Calculated properties

r2SCAN+D3(BJ) predicts that ZnCdAl2Br8 (space group No. 1) has a ρ of 3.937 g/cc, an average nearest-neighbor distance of 2.334 Å, an a of 6.743 Å, a length of lattice vector b of 6.752 Å, a unit cell dimension c of 9.587 Å and an average distance from the Br site to its first coordination shell of 2.312 Å.
r2SCAN predicts that Y3RuZn2 (space group No. 123) has a DOS near EF (about ±0.2 eV) of 0.710 states/eV per atom.
r2SCAN+D3(BJ) predicts that BaS2O6 (space group No. 146) has a heat of formation of -1.95 eV/atom.
MS0 predicts that Sr2PdAg (space group No. 160) has a heat of formation of -0.38 eV/atom.
When PtAl (P213) is measured, the band gap is 0 eV (a metal, no gap). HSE06 gives PtAl (space group Pmmn) a calculated band gap of 0.00 eV.
As measured, unstrained TaO (Fm-3m) has a volume of 10.81 Å³/atom (diffraction). LDA predicts that TaO (space group P4/nmm) (-1.2% uniaxial strain along [001]) has a volume per atom of 11.0 Å³ per atom.
PBEsol gives Cu2In2SO3 (space group Cm) (remark: doubtful: the cells may differ in a second way, such as a distortion that only some of them made, so their differences needn't come from the stated change) a volume per atom of 14.5 Å³ per atom.
HSE06 predicts that inverse perovskite Sc3InN has a heat of formation of -1.23 eV/atom.
N12 predicts that Ti6InBi (space group No. 200) has a calculated band gap of 0.00 eV.
LDA gives Mg4SiGeO8 (space group No. 156) a directional harmonic mean hole mass ⟨1/mh*⟩⁻¹ of 3.754 m_0 and a ΔE_mix vs. P-3m1 Mg2SiO4 and P-3m1 Mg2GeO4 of 1.564 meV per atom.
r2SCAN predicts that rhombohedral tetraaluminium tricarbide (space group No. 166) (+2.4% uniaxial strain along [11-20], other dimensions held) has an average nearest-neighbor distance of 1.967 Å, a minimum first-shell distance around Al of 1.918 Å and a d_max from Al to its first coordination shell of 2.203 Å.
PET-OMAD-S (machine-learned potential) predicts that CaRuN (space group No. 131) has a single-crystal elastic constant C44 of 48.72 GPa, an isotropic Poisson ratio (VRH) of 0.276, a vL (polycrystal) of 6.083 km s⁻¹, a vt (polycrystal) of 3.381 km s⁻¹ and a θD from the mean sound velocity of 451.3 K.
PBEsol gives ZrWMoN2 (space group No. 9) a min. optical phonon freq. at Γ (imag. as negative) of 132.6 cm⁻¹, an electron-phonon coupling parameter of 0.527 and a mean free path of electrons at 300 K of 3.527 nm.
optPBE-vdW gives ordered Si2.5Ge1.5C (space group No. 160) (at 4 GPa) a volume per atom of 16.4 Å³ per atom.
PBEsol gives AuLiCuPSe4 (space group I-4) (remark: doubtful: the cell and its end members may not have kept one structure) a ΔE_mix vs. I-42m AuCu2PSe4 and I-42m AuLi2PSe4 of -0.420 meV per atom.
PBEsol predicts that InGa5BAs7 (space group No. 160) (+3% uniaxial strain along [0001], other dimensions held) (remark: without LO-TO splitting) has a highest optical phonon frequency at Γ of 590 cm⁻¹.
HSE06 predicts that PtRuCuAl (space group P42/mmc) has a DOS near EF (about ±0.2 eV) of 0.225 states/eV per atom, a spin polarization P close to the Fermi level of -46.51 % and a maximum site-projected spin moment of 1.133 μ_B.
r2SCAN gives Hf2Zr2C (space group No. 164) a volume per atom of 19.2 Å³ per atom.
AM05 gives manganous sulfide (space group No. 119) a calculated band gap of 0.81 eV.
HSE06+D3 predicts that tellurium(VI) fluoride (space group No. 229) (at 8 GPa) has a min. optical phonon freq. at Γ (imag. as negative) of -123.5 cm⁻¹.
WC gives AuPbTeF (space group No. 129) (at 6 GPa) a calculated band gap of 0.36 eV.
PBEsol predicts that Cs2AuCl (space group R3m) has a single-crystal elastic constant C33 of 23.56 GPa, a single-crystal elastic constant C44 of 8.28 GPa, an isotropic Poisson ratio (VRH) of 0.319, a vL (polycrystal) of 1.971 km s⁻¹, a vt (polycrystal) of 1.016 km s⁻¹ and a θD from the mean sound velocity of 96.85 K.
mBEEF predicts that LiYS2 (space group No. 141) has a heat of formation of -2.09 eV/atom.
HSE06 gives Fe7Pd (space group Im-3m) a heat of formation of -0.09 eV/atom.